Calculated properties

RuNi [P4/mmm]
functional: DFT (r2SCAN)
cell volume per atom: 12 A^3/atom

calcite-type gallium orthoborate, -1% uniaxial strain along [1-100]
functional: DFT-PBEsol
remark: doubtful
hole effective mass m_h* harmonically averaged over directions: 1.364 m₀

Ge2ZrSnO6 [I4mm]
functional: SCAN
calculated E_g: 1.8 eV

MgZnO2 [P3m1], -0.8% biaxial strain in the (0001) plane
functional: DFT-PBEsol
calculated smallest valence-to-conduction band gap at the same k-point: 1.481 eV
experiment: MgZnO2 (alloy, P63mc): band gap = 4.5 eV (film)

Fe5Ni [Cmmm, no. 65], +4.5% shear strain between [100] and [010]
functional: DFT-PBE
magnetization M: 2.2 μB/atom

HfWO4 [P4/mmm]
functional: DFT-PBE
enthalpy of formation: -2.4 eV per atom

baddeleyite (zirconium oxide)
functional: DFT-PBEsol
cell volume per atom: 12 A^3/atom
experiment: volume = 11.72 Å³/atom (diffraction)

Au5Sn [R32, no. 155]
functional: TPSS
remark: doubtful: it includes the strain energy of another functional's geometry
enthalpy of formation: -0.1 eV per atom
experiment: formation enthalpy = -34.8 kJ/mol, or -0.0601 eV/atom (ζ′, hcp)

sodium ferrite (NaFeO2) [C2/m, no. 12], +1% biaxial strain in the (100) plane, other dimensions held
functional: DFT-PBE
maximum local spin moment: 3.822 μB
E(ε) − E(0): 1.447 meV atom⁻¹
mean in-plane stress σ_∥ (positive = tensile): 2.424 GPa
experiment: unstrained NaFeO2 (β, Pna21): ordered moment = 4.2 μB (for Fe, 290 K)

LiFeC2O6 [R32, no. 155], -1.5% uniaxial strain along [0001]
functional: DFT-PBE
mean ε_trans: 0.147 %

LiFeP [P4/nmm, no. 129]
functional: DFT-PBEsol
remark: doubtful: it includes the strain energy of another functional's geometry
enthalpy of formation: -0.7 eV per atom

Y2Ti2O3S3 [P-4m2]
functional: DFT-PBEsol
density: 4.184 g/cm3
nearest-neighbor distance averaged over all atoms: 2.205 Å
cell length a: 3.670 Å
c: 12.30 Å
mean distance between the titanium site and the 5 closest atoms: 2.121 Å

BiCuSeO [P4/nmm, no. 129], at 16 GPa
functional: DFT-PBE
cell volume per atom: 15 A^3/atom

Na2PdC2 [P-3m1, no. 164], +1.2% biaxial strain in the (0001) plane
functional: PET-OMat-S (machine-learned potential)
E(ε) − E(0): 1.094 meV atom⁻¹
mean in-plane stress σ_∥ (positive = tensile): 0.752 GPa

MgZn3O4 [P3m1, no. 156], +1% biaxial strain in the (0001) plane, other dimensions held
functional: PET-OMat-S (machine-learned potential)
E(ε) − E(0): 2.159 meV atom⁻¹
mean in-plane stress σ_∥ (positive = tensile): 2.791 GPa

LaYAl2O6 [I-42m], +0.8% uniaxial strain along [100]
functional: DFT-PBEsol
calculated smallest valence-to-conduction band gap at the same k-point: 3.634 eV

Ga4Se3S [P3m1, no. 156]
functional: PBEsol+D3
cell volume per atom: 23 A^3/atom

wurtzite ZnS [P63mc]
functional: PBE+D3
frequency of the lowest Γ-point optical mode (negative values denote imaginary frequencies): 70.21 cm^-1

ZrPtS4, 2D sheet
functional: revPBE
VBM depth below vacuum: 6.0 eV

Zr2Se3S3, 2D sheet, +2% biaxial strain in its plane
functional: DFT (LDA)
remark: doubtful
VBM depth below vacuum: 5.5 eV

HfZr2S5Se [P3m1, no. 156]
functional: PBE+D3(BJ)
hole effective mass m_h* harmonically averaged over directions: 0.303 m₀
shear modulus (VRH average): 27.82 GPa
Hill-averaged Young's modulus: 67.51 GPa
elastic stiffness constant C11: 136.5 GPa
elastic stiffness constant C12: 26.58 GPa

monoclinic hafnium dioxide [P21/c, no. 14], -1.2% biaxial strain in the (001) plane
functional: PET-MAD-S 1.6 (machine-learned potential)
E(ε) − E(0): 4.364 meV atom⁻¹
mean in-plane stress σ_∥ (positive = tensile): -5.035 GPa

Zr4Al3C6 [P63/mmc], -3% uniaxial strain along [0001]
functional: DFT (r2SCAN)
cell length a: 3.367 Å
c: 32.05 Å
density: 5.466 g/cm3
nearest-neighbor distance averaged over all atoms: 2.156 Å
minimum distance from C to its nearest neighbors: 1.943 Å
distance from carbon to the furthest atom in its first coordination sphere: 2.386 Å

InAlN2 [P-4m2], on the lattice of GaAlN2
functional: DFT-PBEsol
average electron effective mass: 0.23 m₀